Simulation summary

formula; space group; method; theoretical bandgap energy [eV]; experimental value
Cu2ZnGeSe4; Aem2; sX-LDA; 0.88; Cu2ZnGeSe4 (I-4): band gap = 1.38 eV (powder, diffuse reflectance)